First-principles data

1. FeOsSb3As (Pm): GGA-PBEsol D(E) averaged from about 0.4 eV below to about 0.4 eV above E_F 0.440 states/eV per atom
2. MoWS3Te (P3m1): HSE06@PBE calculated width of the largest electronic gap close to E_F 1.078 eV, calculated ε(lowest unoccupied) − ε(highest occupied) 1.078 eV
3. Cd4PbSe5 (Imm2), (1 0 0) facet, 4.4-Å-thick slab: optB88-vdW (remark: doubtful: it includes the strain energy of another functional's geometry) surface formation energy 0.33 J/m^2
4. Bi3Sr (Pm-3m): vdW-DF-cx calculated band gap 0.00 eV [expt.: band gap = 0 eV (a metal, no gap)]
5. GaAl3As4 (Amm2): GGA-PBEsol (remark: doubtful) average high-frequency dielectric constant 10.61, polarization-averaged long-wavelength refractive index 3.257 [expt.: Al0.75Ga0.25As (alloy, F-43m): refractive index = 3.027 (film, at 1550 nm, m-line grating coupling)]
6. Sn3CSi20 (P3m1): GGA-PBE D(E) averaged from about 0.4 eV below to about 0.4 eV above E_F 0.087 states/eV per atom, energy relative to the composition-weighted average of SnSi5 and CSi5 in their P3m1 forms -13.71 meV atom⁻¹
7. Sn3SiGe2O12 (P2): SevenNet-0 (machine-learned potential) highest Γ-point phonon frequency of the simulation cell 1016 cm^-1
8. Bi3SbTe6 (Cm): LDA calculated band gap 0.26 eV
9. NaSnN (P63mc), Sb substituting for Sn, 25% Sb: PBE+D3 calculated width of the largest electronic gap close to E_F 0.559 eV, calculated ε(lowest unoccupied) − ε(highest occupied) 0.000 eV
10. Ti3CN2 (P-3m1), (10-10) surface, 5.2 Å film: GGA-PBEsol nearest-neighbor distance averaged over all atoms 1.922 Å, distance between the top and bottom atomic planes of the slab 3.974 Å, shortest interatomic distance d_min 1.891 Å
11. orthorhombic PtSi, (0 1 0) facet, 9.1-Å-thick slab: GGA-PBEsol D(E) averaged from about 0.4 eV below to about 0.4 eV above E_F 0.378 states/eV per atom
12. SnGeBi4Te8 (P-1), P substitutional on Te (PTe) (site 2 of 4), on 1 of 16 sublattice sites: vdW-DF-C09 (remark: doubtful: it includes the strain energy of another functional's geometry) substitution energy 1.13 eV
13. Ge5Si2C5 (Pm), neutral C-on-Si antisite (3-fold site), 24-atom cell: LDA D(E) averaged from about 0.4 eV below to about 0.4 eV above E_F 0.135 states/eV per atom
14. orthorhombic GeSe, ultrathin sheet, 1L nanosheet: GGA-PBEsol conduction band minimum below the vacuum level 3.49 eV [expt.: GeSe (Pnma): electron affinity = 4.27 eV (ionisation energy less the band gap)]
15. HInO2 (Pmn21), (1 0 0) facet, 8.2-Å-thick slab: HSE06@PBE ionization potential 7.55 eV
16. GaP (R-3m), neutral P interstitial, 28-atom cell: r²SCAN maximum host-atom displacement 1.239 Å